{"formula": "Au2 Rh2 Y3 Zn1", "sg": "Ama2", "xc": "DFT (r2SCAN)", "cell length a [Å]": 7.500, "b-axis lattice constant [Å]": 12.27, "lattice constant c [Å]": 7.159, "ρ_calc [g cm⁻³]": 9.400, "mean nearest-neighbor separation [Å]": 2.733, "smallest first-neighbour distance of gold [Å]": 2.749}
{"formula": "Ba2TlPCl2", "sg": "P-6m2", "case": "+1.5% biaxial strain in the (0001) plane", "xc": "DFT (r2SCAN)", "cell length a [Å]": 4.565, "lattice constant c [Å]": 11.82, "ρ_calc [g cm⁻³]": 4.522, "mean nearest-neighbor separation [Å]": 3.236, "smallest first-neighbour distance of barium [Å]": 3.187, "largest Ba–ligand distance in the first coordination shell [Å]": 3.583}
{"formula": "Cu1 F6 Sb1", "sg": "P3m1", "xc": "r2SCAN+D3(BJ)", "cell length a [Å]": 5.715, "lattice constant c [Å]": 14.35, "ρ_calc [g cm⁻³]": 3.674, "mean nearest-neighbor separation [Å]": 1.919, "minimum pair distance r_min around Cu sites [Å]": 1.877}
{"formula": "Al1 Ba2 Zn7", "sg": "P4̄m2", "xc": "DFT (PBEsol)", "remark": "doubtful: the k-mesh, or the interpolation on it, may be too coarse", "cell length a [Å]": 4.430, "lattice constant c [Å]": 10.80}
{"formula": "Pb2SnS2Te", "sg": "I4/mmm", "xc": "DFT (r2SCAN)", "cell length a [Å]": 4.328, "lattice constant c [Å]": 18.29, "ρ_calc [g cm⁻³]": 7.026, "mean nearest-neighbor separation [Å]": 2.991}
{"formula": "Ca3 O1 Si1", "sg": "Imma", "case": "+1% uniaxial strain along [010]", "measured": "Ca3 O1 Si1 (Imma): a = 6.67, b = 9.43, c = 6.67 Å (powder X-ray diffraction, on the paper's own axes)", "xc": "hybrid DFT (HSE06)", "cell length a [Å]": 6.644, "b-axis lattice constant [Å]": 9.507, "lattice constant c [Å]": 6.664, "ρ_calc [g cm⁻³]": 2.593, "mean nearest-neighbor separation [Å]": 2.513, "smallest first-neighbour distance of silicon [Å]": 3.098}
{"formula": "Ba1 Ge2 Mn2", "sg": "I4/mmm", "case": "spins ferromagnetic", "measured": "Ba1 Ge2 Mn2 (I4/mmm): a = 4.47, c = 10.99 Å", "xc": "DFT (PBEsol)", "cell length a [Å]": 4.036, "lattice constant c [Å]": 12.45, "ρ_calc [g cm⁻³]": 6.428, "mean nearest-neighbor separation [Å]": 2.595}
{"formula": "Ca2 O3 Ta1", "sg": "Immm", "case": "at 4 GPa", "xc": "DFT (r2SCAN)", "cell length a [Å]": 3.094, "b-axis lattice constant [Å]": 4.573, "lattice constant c [Å]": 10.20, "ρ_calc [g cm⁻³]": 7.115, "mean nearest-neighbor separation [Å]": 2.272, "smallest first-neighbour distance of calcium [Å]": 2.287}
{"formula": "Ba2 Ce1 O6 Pu1", "sg": "Fm3̄m", "xc": "DFT (PBEsol)", "cell length a [Å]": 8.763, "ρ_calc [g cm⁻³]": 7.450, "mean nearest-neighbor separation [Å]": 2.355}
{"formula": "CH₃Cl₃Sn", "sg": "Pnma", "case": "at 1 GPa", "measured": "CH3Cl3Sn (Pnma): a = 6.411, b = 9.564, c = 10.637 Å (293 K, diffraction, on the paper's own axes)", "xc": "HSE06+D3", "cell length a [Å]": 6.186, "b-axis lattice constant [Å]": 9.487, "lattice constant c [Å]": 10.23, "ρ_calc [g cm⁻³]": 2.655, "mean nearest-neighbor separation [Å]": 1.677, "smallest first-neighbour distance of hydrogen [Å]": 1.086}
{"formula": "Br4 S1 W1", "sg": "P1̄", "case": "at 2 GPa", "measured": "Br4 S1 W1 (P21/c) at ambient pressure: density 5.06 g/cm³ (single crystal, X-ray density, X-ray diffraction)", "xc": "HSE06+D3", "cell length a [Å]": 6.259, "b-axis lattice constant [Å]": 6.990, "lattice constant c [Å]": 8.158, "ρ_calc [g cm⁻³]": 5.489, "mean nearest-neighbor separation [Å]": 2.321, "smallest first-neighbour distance of bromine [Å]": 2.421}
{"formula": "Cr8 Ir1", "sg": "I4/mmm", "case": "-1.5% uniaxial strain along [001]", "xc": "DFT (r2SCAN)", "cell length a [Å]": 8.623, "lattice constant c [Å]": 2.800, "ρ_calc [g cm⁻³]": 9.704, "mean nearest-neighbor separation [Å]": 2.388, "smallest first-neighbour distance of iridium [Å]": 2.559, "largest Ir–ligand distance in the first coordination shell [Å]": 2.895}